Simulation summary

Crystal	Symmetry	Case	Functional	Result	measured
ordered NbSe0.5S0.5	Fmm2	-	SevenNet-l3i5 (machine-learned potential)	ΔH_f -0.70 eV atom⁻¹	-
Pd2Co3Ni2	R3m	-	SevenNet-0 (machine-learned potential)	elastic constant C44 43.48 GPa; Poisson's ratio (Hill) 0.376; polycrystalline longitudinal sound velocity 5.602 km s⁻¹; v_t (polycrystal) 2.497 km s⁻¹; elastic Debye temperature θ_D 361.4 K	-
Pt4Ge	P-1	-	DFT-r2SCAN	ΔH_f -0.19 eV atom⁻¹	-
Cu5Ni	Cmmm	P = 10 GPa	DFT-HSE06	atomic volume 11.0 A^3/atom	-
AlIrMgRh	F-43m	under biaxial strain of +3% in the (001) plane	DFT (LDA)	calculated bandgap energy 0.00 eV	-
SrScS2	R-3m	on the lattice of CaScS2	DFT-PBEsol	elastic constant C13 89.39 GPa; elastic constant C33 171.5 GPa; elastic constant C44 95.51 GPa; Poisson's ratio (Hill) 0.270; polycrystalline longitudinal sound velocity 6.726 km s⁻¹; v_t (polycrystal) 3.777 km s⁻¹	-
Cs2S2Se	Cmc21	uniaxial strain ε = -3% along [001]	M06-2X	calculated bandgap energy 4.44 eV	-
Co2Fe3NiPt6	Amm2	P = 4.5 GPa	EAM (force field)	atomic volume 12.5 A^3/atom	-
ordered ZrTa1.5Nb0.5N	P4mm	(001) biaxial strain, ε_∥ = +1.6%, ε_⊥ = 0	DFT-r2SCAN	mean distance to the closest neighbouring atom 2.311 Å; shortest Nb–X distance (X in the first shell) 2.831 Å; maximum first-shell bond length around niobium 2.906 Å	-
ordered Mg0.5Zn0.5O	C2/m	under biaxial strain of -1.5% in the (001) plane	DFT-HSE06	calculated bandgap energy 4.10 eV	Mg0.5Zn0.5O (alloy, P63mc): band gap 4.5 eV (film)
InTe	-	nanosheet, with the lattice vectors of InSe	HSE06@PBE	calculated bandgap energy 1.80 eV	-
N5Ti4	I4/m	-	GFN1-xTB (tight binding)	atomic volume 9.4 A^3/atom	-